Simulation summary

Within PBE, ZrSiC₂ (space group P3m1, No. 156) is found to have a volume of 13.5 Å³/atom. Within PBEsol, alpha-caesium tin iodide is found to have a volume of 46.7 Å³/atom. Experimentally, CsSnI3 (Pnma) has a volume of 43.59 Å³/atom (300 K, diffraction). Within PBE, MgHg₃Zn₂S₆ (space group P3m1, No. 156) (-2.25% [0001] uniaxial strain) is found to have a volume of 23.7 Å³/atom. Within MACE-MPA-0 (machine-learned potential), In3GaO6 (space group R3) (-0.8% biaxial strain in the (0001) plane) is found to have a volume of 12.2 Å³/atom. SnPt2S6 (space group P-3m1) (-2% biaxial strain in the (0001) plane) was studied in PBE+D3(BJ), where its volume equals 18.9 Å³/atom. Al₂GaP₂As (space group P3m1, No. 156) was studied in PBE, where its volume equals 21.7 Å³/atom. TaPtGe (space group P4/nmm, No. 129) was studied in MACE-MPA-0 (machine-learned potential), where its volume equals 17.2 Å³/atom. Within AM05, InB₄AsSb₄ (space group R3m, No. 160) is found to have a volume of 20.2 Å³/atom. Within PET-OMat-S (machine-learned potential), niobium monophosphide (space group F-43m, No. 216) is found to have a volume of 21.8 Å³/atom. Within MACE-MPA-0 (machine-learned potential), GeScSbTe₄ (space group I-4m2, No. 119) is found to have a volume of 31.1 Å³/atom. Within LDA, ordered Ba₀.₅Sr₀.₅TiO₃ (space group Fm-3m, No. 225) (+2.4% (110) biaxial strain) is found to have a volume of 12.3 Å³/atom. Within GFN1-xTB (tight binding), NbWS₂Se₂ (space group P3m1, No. 156) (-1.6% (0001) biaxial strain) is found to have a volume of 16.9 Å³/atom. InGa7P5As3 (space group Cm) (-1% uniaxial strain along [010]) was studied in PBE, where its volume equals 22.4 Å³/atom. ordered Ge₀.₇Si₀.₃ (space group R3m, No. 160) was studied in SevenNet-l3i5 (machine-learned potential), where its volume equals 22.6 Å³/atom. CaMg₂Bi₂ (space group P-3m1, No. 164) was studied in PBEsol+D3(BJ)-ATM, where its volume equals 28.2 Å³/atom. Measurements on CaMg2Bi2 (P-3m1) find a volume of 29.57 Å³/atom (173 K, diffraction). gadolinium disilicate (space group C2/m, No. 12) was studied in PBE+U, where its volume equals 13.8 Å³/atom. Experimentally, Gd2Si2O7 (P-1) has a volume of 12.29 Å³/atom (diffraction).